{"formula": "rhombohedral Bi2Te3", "sg": "R-3m", "xc": "rev-vdW-DF2", "elastic stiffness constant C33 [GPa]": 32.1, "elastic stiffness constant C44 [GPa]": 22.6, "elastic stiffness constant C66 [GPa]": 24.3, "observed": "C33 47.7 GPa (280 K, ultrasound), C44 27.38 GPa (single crystal, 300 K, sound velocity), C66 23.35 GPa (single crystal, 300 K, sound velocity)"}
{"formula": "LiLuF4", "sg": "No. 88", "xc": "rev-vdW-DF2", "elastic stiffness constant C33 [GPa]": 169, "elastic stiffness constant C44 [GPa]": 40.0, "elastic stiffness constant C66 [GPa]": 22.8}
{"formula": "wurtzite GaN", "sg": "P63mc", "xc": "rVV10", "elastic stiffness constant C33 [GPa]": 348, "elastic stiffness constant C44 [GPa]": 87.4, "elastic stiffness constant C66 [GPa]": 104, "observed": "C33 398 GPa (wurtzite, single crystal, bulk), C44 105 GPa (298 K), C66 123 GPa (wurtzite, single crystal, bulk)"}
{"formula": "SrIn2As2", "sg": "No. 194", "xc": "revPBE+D3", "elastic stiffness constant C33 [GPa]": 88.1, "elastic stiffness constant C44 [GPa]": 27.0, "elastic stiffness constant C66 [GPa]": 31.6}
{"formula": "K2Mg(CO3)2", "sg": "No. 166", "xc": "PBEsol", "elastic stiffness constant C33 [GPa]": 57.1, "elastic stiffness constant C44 [GPa]": 10.6, "elastic stiffness constant C66 [GPa]": 57.3}
{"formula": "LaNiO2", "sg": "P4/mmm", "xc": "PBE+D3", "elastic stiffness constant C33 [GPa]": 247, "elastic stiffness constant C44 [GPa]": 45.4, "elastic stiffness constant C66 [GPa]": 79.0}
{"formula": "ScF3", "sg": "Pm-3m", "xc": "r2SCAN+rVV10", "elastic stiffness constant C33 [GPa]": 263, "elastic stiffness constant C44 [GPa]": 18.6, "elastic stiffness constant C66 [GPa]": 18.6}
{"formula": "euclase (BeAlSiO4(OH))", "xc": "optB86b-vdW", "elastic stiffness constant C33 [GPa]": 305, "elastic stiffness constant C44 [GPa]": 102, "elastic stiffness constant C66 [GPa]": 76.6}
{"formula": "CeCoIn5", "sg": "No. 123", "xc": "r²SCAN", "elastic stiffness constant C33 [GPa]": 127, "elastic stiffness constant C44 [GPa]": 37.9, "elastic stiffness constant C66 [GPa]": 43.6}
{"formula": "alpha-CuInSe2", "xc": "revPBE", "elastic stiffness constant C33 [GPa]": 65.6, "elastic stiffness constant C44 [GPa]": 29.5, "elastic stiffness constant C66 [GPa]": 29.4}
{"formula": "CuSiO3·H2O dioptase", "xc": "MS2", "elastic stiffness constant C33 [GPa]": 169, "elastic stiffness constant C44 [GPa]": 42.5, "elastic stiffness constant C66 [GPa]": 42.1}
{"formula": "mullite-type BiMn2O5", "xc": "RPBE", "elastic stiffness constant C33 [GPa]": 228, "elastic stiffness constant C44 [GPa]": 65.7, "elastic stiffness constant C66 [GPa]": 59.1}
{"formula": "ZrSiS", "sg": "P4/nmm", "xc": "r2SCAN0", "elastic stiffness constant C33 [GPa]": 243, "elastic stiffness constant C44 [GPa]": 98.0, "elastic stiffness constant C66 [GPa]": 129}
{"formula": "spinel-type K2Zn(CN)4", "xc": "LDA", "elastic stiffness constant C33 [GPa]": 31.7, "elastic stiffness constant C44 [GPa]": 3.1, "elastic stiffness constant C66 [GPa]": 3.1}
{"formula": "xenotime TbPO4", "xc": "HSE06+D3", "elastic stiffness constant C33 [GPa]": 390, "elastic stiffness constant C44 [GPa]": 77.0, "elastic stiffness constant C66 [GPa]": 15.4}
{"formula": "TbIG (Tb3Fe5O12)", "xc": "r2SCAN+U", "elastic stiffness constant C33 [GPa]": 274, "elastic stiffness constant C44 [GPa]": 76.1, "elastic stiffness constant C66 [GPa]": 76.1}